DFT results

Fe2Rh8Zn2SnPb3 [I4/mmm], +1.6% uniaxial deformation along [001], cell otherwise fixed by DFT-PBEsol => magnetic moment 0.49 μB/atom
MnZn3Te4 [R3m], magnetic configuration: parallel by DFT-HSE06 => magnetic moment 0.62 μB/atom
Nb4VCu5 [P4/mmm] by SevenNet-l3i5 (machine-learned potential) => single-crystal elastic constant C44 102.0 GPa, Poisson's ratio (Hill) 0.371, speed of sound (longitudinal, polycrystalline) 5.120 km s⁻¹, v_t (polycrystal) 2.318 km s⁻¹, Debye temperature from elastic constants 318.6 K
CrCl2 [Cmc21] by rVV10 (remark: not the ground state; doubtful: two programs disagree under rVV10) => maximum local spin moment 3.529 μ_B [measured: CrCl2 (Pnnm): ordered moment 3.68 μB (for Cr, 4.2 K)]
GaSeBr7 [Pc], -1% uniaxial strain along [100] by GW (G0W0@PBEsol) => calculated smallest direct gap 3.802 eV
FeIrNiGa [F-43m] by HSE12s => electronic DOS in a window of about ±0.2 eV centered on the Fermi energy 0.179 states/eV per atom, electron spin polarization in an energy window around E_F 23.00 %, maximum local spin moment 3.854 μ_B
Fe4PtNi [P6/mmm], biaxially strained by -1% in the (0001) plane by DFT-PBEsol => magnetic moment 1.31 μB/atom
C20H8S2 [P21/c], at 3 GPa by DFT (LDA) => calculated band gap E_g 1.87 eV
SrAg4Zn [P-6m2], +2% biaxial strain in the (0001) plane by optB88-vdW => volume per atom 22.3 Å3/atom
Ba3GaAlSn2 [Imm2] by DFT-HSE06 => E_form -0.65 eV per atom
SiClF3 [Cmc21], at p = 4 GPa by HSE06+D3 => lowest optical-branch frequency at the BZ center (negative for an imaginary mode) 15.54 cm^-1
MoO2 [Fm-3m] by DFT-PBEsol => maximum local spin moment 1.784 μ_B, energy relative to the Pa-3 phase -15.01 meV atom⁻¹
K4HgP2 [R-3m], biaxially strained by -0.5% in the (11-20) plane by DFT-r2SCAN => ΔE vs. the undeformed cell 0.270 meV atom⁻¹, average in-plane stress (tensile positive) -0.214 GPa
B11 TiAu [P4/nmm], +3% biaxial (110) strain at constant perpendicular cell length by r2SCAN+rVV10 => reflectance at 589 nm 57.96 %, RI at 589 nm 3.042, extinction coefficient k at 589 nm 3.551, RI at 193 nm 1.441, extinction coefficient k at 193 nm 2.489
Sr3Sb2O8 [R-3m], +1% biaxial strain in the (0001) plane by DFT-r2SCAN => unit-cell parameter a 5.993 Å, unit-cell parameter c 20.15 Å, volumetric mass density 5.043 g/cm3, average nearest-neighbor distance ⟨d_NN⟩ 2.009 Å, minimum first-shell coordination distance d_min of Sb 1.865 Å, distance from Sb to its farthest first-shell neighbor 1.886 Å
Zr2Ti2CrN5 [Cm], magnetic configuration: parallel by WC => magnetic moment 0.21 μB/atom
NbAl6 [C2/m] by TM => electronic DOS in a window of about ±0.2 eV centered on the Fermi energy 0.489 states/eV per atom
Sr2ZrPdO6 [Fm-3m] by DFT (LDA) => volume per atom 12.5 Å3/atom
Ag3TlTiS4 [P-43m] by BEEF-vdW => E_form -0.62 eV per atom
Pb6SSeTe4 [Cm] by PET-MAD-S 1.6 (machine-learned potential) => E_form -0.56 eV per atom
B3N2As [R32] by HLE17 => calculated smallest direct gap 2.056 eV
FeCoNi4 [C2/m] by DFT-PBEsol => electronic DOS in a window of about ±0.2 eV centered on the Fermi energy 0.893 states/eV per atom, electron spin polarization in an energy window around E_F -62.81 %, maximum local spin moment 2.657 μ_B
Nb5MnPt4 [P4/mmm] by BEEF-vdW (remark: doubtful) => electronic DOS in a window of about ±0.2 eV centered on the Fermi energy 0.935 states/eV per atom
AlIn2N2P [P3m1] by MACE-MPA-0 (machine-learned potential) (remark: without LO-TO splitting) => top zone-centre optical mode 635 cm^-1
α-Li3N, biaxially strained by +1% in the (0001) plane by DFT-PBEsol => volume per atom 11.0 Å3/atom [measured: unstrained Li3N (P6/mmm): volume 11.36 Å³/atom (diffraction)]
LiZnBN2 [I-4m2] by DFT-r2SCAN => single-crystal elastic constant C13 83.91 GPa, single-crystal elastic constant C33 236.1 GPa, single-crystal elastic constant C44 12.10 GPa, Poisson's ratio (Hill) 0.372, speed of sound (longitudinal, polycrystalline) 6.706 km s⁻¹, v_t (polycrystal) 3.028 km s⁻¹
FeIr2Al3 [P4/mmm] by DFT-PBEsol => electron spin polarization in an energy window around E_F -22.65 %, Hill shear modulus 137.1 GPa, isotropic Young's modulus in the Voigt–Reuss–Hill (VRH) scheme 343.6 GPa, single-crystal elastic constant C11 401.8 GPa, single-crystal elastic constant C12 145.3 GPa, single-crystal elastic constant C13 148.1 GPa
PdCuSn4 [P4/mmm], using the PdAgSn4 cell parameters by DFT-HSE06 => calculated band gap E_g 0.00 eV
Fe2PtGa3 [P4/mmm] by PBEsol+DMFT => highest long-lived on-site d-electron moment in the paramagnetic (PM) phase 0.424 μ_B, maximum equal-time d-shell moment 1.756 μ_B, quasiparticle mass renormalisation 1.528
NaLaHf2O6 [P4/mmm] by DFT-PBEsol => calculated band gap E_g 3.50 eV
BiSbTe [P4/nmm] by DFT (LDA) => volume per atom 29.1 Å3/atom
Cu2Ag6In [Immm] by DFT-HSE06 => electronic DOS in a window of about ±0.2 eV centered on the Fermi energy 0.260 states/eV per atom